crystal & symmetry & system & theory & remark & result & lab value \\
\hline
orthorhombic B5 Ga1 N4 P2 & Amm2, No. 38 & - & HSE06@PBE & - & computed lowest direct band-gap energy E$_{dir}$ 1.288 eV & - \\
WVS2Te2 & P-6m2 & on the lattice of WMoS2Te2 & DFT-r2SCAN & - & near-Fermi-level density of states (DOS, window half-width ≈ 0.2 eV) 0.237 states/eV per atom; spin polarization P close to the Fermi level -80.13 %; largest on-site spin moment 0.966 Bohr magnetons & - \\
orthorhombic Mo1 Nb1 Se8 W2 & Pmm2, No. 25 & +1.5% biaxial strain parallel to (010) & r2SCAN+D3(BJ) & - & strain energy per atom 6.297 meV atom⁻¹; average in-plane stress (tensile positive) 3.190 GPa & - \\
monoclinic N3 Sc2 Y1 & C2/c, No. 15 & - & HSEsol & - & computed E$_{gap}$ 0.92 eV & - \\
monoclinic Al6 Cu1 Ru2 & C2/m, No. 12 & [010]–[100] shear strain: +4.5% & DFT-PBEsol & - & computed E$_{gap}$ 0.00 eV & - \\
trigonal ordered TiS$_{1.5}$Se$_{0.5}$ & P3m1, No. 156 & - & rev-vdW-DF2 & - & E$_{f}$ -1.29 eV per atom & - \\
In2AlAs2P & P3m1 & at 3 GPa & DFT-PBEsol & - & computed E$_{gap}$ 0.67 eV & - \\
orthorhombic Co1 Ir1 Ru1 & Imm2, No. 44 & under uniaxial strain of -0.8% in the [001] direction & DFT-PBE & - & net spin moment 0.27 μ_B/atom & - \\
LuGa2AlO6 & R3 & - & DFT-PBEsol & - & effective mass of electrons 0.31 mₑ & - \\
orthorhombic Cd1 Hg2 Se3 & C222, No. 21 & - & MACE-MPA-0 (machine-learned potential) & - & volume 30.8 Å^3/atom & - \\
monoclinic Cd3 S2 Se1 & C2, No. 5 & - & MACE-MPA-0+D3(BJ) (machine-learned potential) & doubtful & compression modulus 76 GPa & - \\
NaMnO2 & P-1 & -1% biaxial strain in the (001) plane & DFT-PBE & - & largest on-site spin moment 3.761 Bohr magnetons & unstrained NaMnO2 (P-1): ordered moment = 2.92 μB (for Mn, neutron powder diffraction) \\
tetragonal Ba1 Cu2 O2 & I4$_{1}$/amd, No. 141 & - & DFT-PBE & - & lowest optical phonon frequency at Γ (imaginary shown as negative) 52.33 cm-1; mean clamped-ion dielectric constant 5.855; static refractive index n(0) averaged over directions 2.420 & - \\
In6Se5S & - & sheet, -2.4% biaxial strain in its plane & DFT (LDA) & - & computed lowest direct band-gap energy E$_{dir}$ 2.078 eV & - \\
orthorhombic ordered AlP$_{0.25}$As$_{0.75}$ & Amm2, No. 38 & +1.5% biaxial strain parallel to (001) & DFT-PBEsol & - & volume 22.6 Å^3/atom & - \\
δ-WN & P-6m2 & - & DFT-PBE & - & near-Fermi-level density of states (DOS, window half-width ≈ 0.2 eV) 0.521 states/eV per atom; Fermi velocity averaged over the Fermi surface 6.963 10⁵ m/s & - \\
tetragonal La1 O6 Ti2 Y1 & P4/mmm, No. 123 & at p = 6 GPa & DFT-PBEsol & - & near-Fermi-level density of states (DOS, window half-width ≈ 0.2 eV) 0.377 states/eV per atom & - \\
orthorhombic Cr3 O7 Sr1 & Pmmn, No. 59 & - & PBE+U & - & largest on-site spin moment 2.380 Bohr magnetons & - \\
rhombohedral ordered Hg$_{0.5}$Zn$_{0.5}$Se & R3m, No. 160 & - & r2SCANh & - & computed lowest direct band-gap energy E$_{dir}$ 0.792 eV & - \\
trigonal Mo1 S1 Se1 & P$\bar{3}$m1, No. 164 & - & GFN1-xTB (tight binding) & doubtful: it relaxed to a cell whose proportions differ from the given one's by over 8% & volume 19.1 Å^3/atom & - \\
tetragonal Ba1 Hf2 O6 Sr1 & P4/mmm, No. 123 & under uniaxial strain of -2.4% in the [001] direction & PET-OMAD-S (machine-learned potential) & - & volume 13.8 Å^3/atom & - \\
monoclinic MnPS$_{3}$ (manganese thiophosphate) & C2/m, No. 12 & under uniaxial strain of -0.75% in the [010] direction & rev-vdW-DF2 & - & largest P–ligand distance in the first coordination shell 2.211 Å; average strain perpendicular to the loading direction 0.157 % & - \\
BaSnN2C2S2Cl2 & Pm & - & DFT-PBE & - & effective mass of electrons 0.88 mₑ & - \\
VSe2 & - & sheet, on the lattice of VS2 & DFT-PBEsol & doubtful & near-Fermi-level density of states (DOS, window half-width ≈ 0.2 eV) 0.759 states/eV per atom & - \\